First-principles data

According to GW (G₀W₀@HSE06), Ag3AuCd2O8 [P-1] has a computed band-gap energy of 2.58 eV.
At the GGA-PBEsol level, Nb3V2W3 [Immm] (remark: without LO-TO splitting) shows an ω_max(Γ) of 269 1/cm.
According to HSEsol, Sr2Pt3LiSb4 [P-4m2] has a computed band-gap energy of 0.00 eV.
At the DFT-LDA level, HfFe2B2 [I4/mmm] (biaxial ε∥ = +1.5%, (001) plane) shows a N(E) within ~0.4 eV of EF of 0.759 states/eV per atom, a highest spin moment of any atom of 0.942 μB, a total energy per atom referenced to zero strain of 6.490 meV atom⁻¹ and an average in-plane normal stress (+ tensile, − compressive) of 6.739 GPa.
At the r²SCAN level, ZnSi2O5 [C2/c] shows a hole conductivity effective mass (directional harmonic mean) of 2.090 mₑ.
According to GGA-PBEsol, SrAlB2O6 [R-3] (under 2 GPa pressure) has a mean atomic volume of 10.6 Å^3/atom.
At the DFT-LDA level, H2TeNF5 [P21] shows a computed band-gap energy of 1.66 eV.
At the rSCAN level, NaLiRaSnSe4 [I-4] (-2.4% biaxial strain in the (001) plane) shows an E_onset (α = 10 μm⁻¹) of 2.986 eV, a 589 nm reflectivity of 19.17 %, a 589 nm refractive index of 2.558, a k (589 nm) of 0.000, a 193 nm refractive index of 1.976 and a k (193 nm) of 1.693.
According to GGA-PBEsol, Mo2OsTe4 [P-1] has a mean atomic volume of 24.7 Å^3/atom.
At the HSE level, HfTaNbWC4 [Cm] (uniaxial [001] strain of -1%) shows a computed band-gap energy of 0.00 eV.
According to rev-vdW-DF2, CoGe2F6 [P-1] (on the lattice of CrGe2F6) has a magnetic moment of 0.33 Bohr magnetons per atom.
According to GGA-PBEsol, 51R-SiC [R3m] (uniaxial [0001] strain of +3.6%) has a mean atomic volume of 10.7 Å^3/atom. In the lab, unstrained SiC (51-layer polytype, R3m) shows a volume of 10.34 Å³/atom (diffraction).